Calculations on ZrPtSi (F-43m, no. 216) with PBEsol yield a Poisson's ratio ν_H in the Hill approximation of 0.323, a v_L (polycrystal) of 5.267 km s⁻¹, a S-wave velocity of the polycrystalline material of 2.694 km s⁻¹ and an elastic-constant Debye temperature T_D of 339.1 K.

With PBEsol, we obtain for fluorite-type F2Pb a Poisson's ratio ν_H in the Hill approximation of 0.359, a v_L (polycrystal) of 3.710 km s⁻¹, a S-wave velocity of the polycrystalline material of 1.741 km s⁻¹ and an elastic-constant Debye temperature T_D of 226.7 K. In experiments on F2Pb (Fm-3m), the Poisson's ratio is 0.33 (β), the longitudinal speed of sound is 3.431 km/s (fluorite, single crystal, 300 K, Hill average of single-crystal constants, ultrasonic pulse), the transverse speed of sound is 1.717 km/s (fluorite, 300 K, Hill average of single-crystal elastic constants, ultrasonic pulse) and the Debye temperature is 218 K (β).

Calculations on B2 BePd with PBEsol yield a Poisson's ratio ν_H in the Hill approximation of 0.334, a v_L (polycrystal) of 5.762 km s⁻¹, a S-wave velocity of the polycrystalline material of 2.877 km s⁻¹ and an elastic-constant Debye temperature T_D of 432.5 K.

Calculations on zinc-blende gallium nitride with PBEsol yield a Poisson's ratio ν_H in the Hill approximation of 0.264, an empirical-model Hv of 15.88 GPa, a v_L (polycrystal) of 7.330 km s⁻¹, a S-wave velocity of the polycrystalline material of 4.151 km s⁻¹ and an elastic-constant Debye temperature T_D of 610.8 K. In experiments on it, the Knoop hardness is 1830 kgf/mm² (zincblende). In experiments on GaN (P63mc), the Poisson's ratio is 0.18 (single crystal, 298 K), the longitudinal speed of sound is 7.8 km/s (from the single-crystal elastic constants), the transverse speed of sound is 4.44 km/s (from the single-crystal elastic constants) and the Debye temperature is 600 K (298 K).

Calculations on cadmium oxide (CdO) (Fm-3m, no. 225) with LDA yield a Poisson's ratio ν_H in the Hill approximation of 0.358, a v_L (polycrystal) of 5.219 km s⁻¹, a S-wave velocity of the polycrystalline material of 2.455 km s⁻¹ and an elastic-constant Debye temperature T_D of 354.0 K. Experiment gives it a Debye temperature of 255 K (NaCl structure, diffraction, neutral-atom scattering factors, X-ray Debye-Waller factors).

Calculations on rock-salt sodium fluoride (Fm-3m, no. 225) (at 6 GPa) with LDA yield a Poisson's ratio ν_H in the Hill approximation of 0.289, a v_L (polycrystal) of 6.712 km s⁻¹, a S-wave velocity of the polycrystalline material of 3.659 km s⁻¹ and an elastic-constant Debye temperature T_D of 551.9 K. When NaF (Fm-3m) at ambient pressure is measured, the Poisson's ratio is 0.24 (single crystal, 300 K, isotropic average of handbook single-crystal elastic constants) and the longitudinal speed of sound is 5.67 km/s (298 K). When NaF (NaCl structure, Fm-3m) at ambient pressure is measured, the transverse speed of sound is 3.323 km/s (polycrystal, derived from elastic constants and density, VRH average) and the Debye temperature is 492 K (298 K, from elastic constants).

With PET-OMAD-S (machine-learned potential), we obtain for zinc-blende ZnO a Poisson's ratio ν_H in the Hill approximation of 0.376, a v_L (polycrystal) of 5.824 km s⁻¹, a S-wave velocity of the polycrystalline material of 2.593 km s⁻¹ and an elastic-constant Debye temperature T_D of 382.7 K. In experiments on ZnO (P63mc), the Poisson's ratio is 0.34 and the transverse speed of sound is 2.84 km/s (293 K). In experiments on ZnO (hexagonal, point group 6mm, P63mc), the longitudinal speed of sound is 6400 m/s (single crystal, extensional mode). In experiments on ZnO (wurtzite, P63mc), the Debye temperature is 400 K (300 K).

Calculations on NbMo (Pm-3m, no. 221) with PBEsol yield a Poisson's ratio ν_H in the Hill approximation of 0.334, a v_L (polycrystal) of 6.026 km s⁻¹, a S-wave velocity of the polycrystalline material of 3.010 km s⁻¹ and an elastic-constant Debye temperature T_D of 396.5 K. Experimentally, Nb0.5Mo0.5 (alloy, bcc, Im-3m) has a Debye temperature of 380 K (calorimetric).

Calculations on rock-salt calcium sulfide (Fm-3m, no. 225) with LDA yield a Poisson's ratio ν_H in the Hill approximation of 0.226, a v_L (polycrystal) of 6.795 km s⁻¹, a S-wave velocity of the polycrystalline material of 4.041 km s⁻¹ and an elastic-constant Debye temperature T_D of 478.9 K.

With r2SCAN, we obtain for LiAg7 (Fm-3m, no. 225) a Poisson's ratio ν_H in the Hill approximation of 0.336, a v_L (polycrystal) of 3.812 km s⁻¹, a S-wave velocity of the polycrystalline material of 1.894 km s⁻¹ and an elastic-constant Debye temperature T_D of 246.1 K.

With PBEsol, we obtain for Lu3InP (Pm-3m, no. 221) a Poisson's ratio ν_H in the Hill approximation of 0.237, a v_L (polycrystal) of 3.908 km s⁻¹, a S-wave velocity of the polycrystalline material of 2.293 km s⁻¹ and an elastic-constant Debye temperature T_D of 257.1 K.

Calculations on rock-salt sodium hydride with PBEsol yield a Poisson's ratio ν_H in the Hill approximation of 0.170, a v_L (polycrystal) of 5.951 km s⁻¹, a S-wave velocity of the polycrystalline material of 3.753 km s⁻¹ and an elastic-constant Debye temperature T_D of 513.3 K.